L12 Fe₃Ge by PBEsol → electronic DOS in a window of about ±0.2 eV centered on the Fermi energy 0.750 states/eV per atom, average Fermi velocity 2.438 10⁵ m/s, spin polarisation near the Fermi level -62.51 %, largest atomic spin magnetic moment 2.099 μ_B; vs experiment: ordered moment 2.2 μB (for Fe, magnetization and Mossbauer spectroscopy)
(100) tetragonal NbSiAs surface in #129, t_film = 13.9 Å by PBE → electronic DOS in a window of about ±0.2 eV centered on the Fermi energy 0.368 states/eV per atom
(110) tetragonal TaTiC₂ surface in #123, t_film = 11.0 Å by PBE → electronic DOS in a window of about ±0.2 eV centered on the Fermi energy 0.314 states/eV per atom
(110) fcc Pd surface, t_film = 9.6 Å by optB88-vdW → electronic DOS in a window of about ±0.2 eV centered on the Fermi energy 2.226 states/eV per atom
Ni2AuIn2 in P3m1, (11-20) surface, 6.4 Å film by PBEsol → electronic DOS in a window of about ±0.2 eV centered on the Fermi energy 0.592 states/eV per atom
SrCuNiAs2 in I-4m2, (100) surface, 6.2 Å film by PBEsol → electronic DOS in a window of about ±0.2 eV centered on the Fermi energy 0.571 states/eV per atom
(100) tetragonal LuNi₂B₂C surface in #139, t_film = 6.9 Å by LDA → electronic DOS in a window of about ±0.2 eV centered on the Fermi energy 0.521 states/eV per atom
SiC in P63/mmc, (10-10) surface, 10.0 Å film by PBE+D3(BJ) → electronic DOS in a window of about ±0.2 eV centered on the Fermi energy 0.449 states/eV per atom
tetragonal Sc₂Ni₂Sn in #127 by PBE → electronic DOS in a window of about ±0.2 eV centered on the Fermi energy 0.669 states/eV per atom
TaSnSe4 in P2/m, sheet, 1 layer by r2SCAN → electronic DOS in a window of about ±0.2 eV centered on the Fermi energy 0.398 states/eV per atom
(110) MoSi2-type Cr₂Al surface, t_film = 10.3 Å by PBEsol (remark: doubtful) → electronic DOS in a window of about ±0.2 eV centered on the Fermi energy 0.835 states/eV per atom
(010) orthorhombic PtGe₂ surface in #58, t_film = 12.4 Å by revPBE → electronic DOS in a window of about ±0.2 eV centered on the Fermi energy 0.425 states/eV per atom
NiAl in R-3m by PBEsol → electronic DOS in a window of about ±0.2 eV centered on the Fermi energy 0.397 states/eV per atom, average Fermi velocity 6.344 10⁵ m/s
rhombohedral FePd in #166 by PBEsol → electronic DOS in a window of about ±0.2 eV centered on the Fermi energy 0.851 states/eV per atom, average Fermi velocity 3.890 10⁵ m/s, spin polarisation near the Fermi level -67.33 %, largest atomic spin magnetic moment 2.928 μ_B; vs experiment: FePd (P4/mmm): ordered moment 2.9 μB (for Fe, neutron diffraction)
cubic Ta₂MoCo in #225 by PBEsol → electronic DOS in a window of about ±0.2 eV centered on the Fermi energy 0.726 states/eV per atom, average Fermi velocity 3.351 10⁵ m/s, spin polarisation near the Fermi level 43.50 %, largest atomic spin magnetic moment 0.919 μ_B
PtAs₂, (001) slab, approx. thickness 11 Å, P instead of the outermost As by PBEsol → electronic DOS in a window of about ±0.2 eV centered on the Fermi energy 0.447 states/eV per atom